Computed values

tetragonal Mg-Mo-Ni-Rh compound Mg2Mo4NiRh5 [No. 139], +1% (001) biaxial strain
functional: DFT-r2SCAN
average volume per atom: 14.5 A^3/atom

NiPd3Au3Al [C2/c]
functional: DFT-r2SCAN
formation energy: -0.29 eV per atom

tetragonal Mg-Y-Ag compound MgY2Ag [No. 119]
functional: OFR2
N(E) within ~0.4 eV of EF: 0.965 states/eV per atom

tetragonal Cu2 Hg1 Se4 Si1 [No. 121]
functional: WC
formation energy: -0.24 eV per atom

trigonal lanthanum yttrium lutetium oxide La3YLu2O9 [No. 156]
functional: MS-PBEl
remark: doubtful: it includes the strain energy of another functional's geometry
formation energy: -3.39 eV per atom

cubic antiperovskite Ca3GeO [No. 221]
functional: DFT-PBEsol
average volume per atom: 20.4 A^3/atom
experiment: volume 21.14 Å³/atom (diffraction)

FePt2Ni [Pmmm]
functional: DFT-PBEsol
calculated VBM–CBM gap: 0.00 eV

tetragonal Ge1 S2 [No. 137], +2% uniaxial deformation along [001]
functional: r2SCAN0
calculated VBM–CBM gap: 3.33 eV
experiment: unstrained Ge1 S2 (phase not stated): band gap 3.4 eV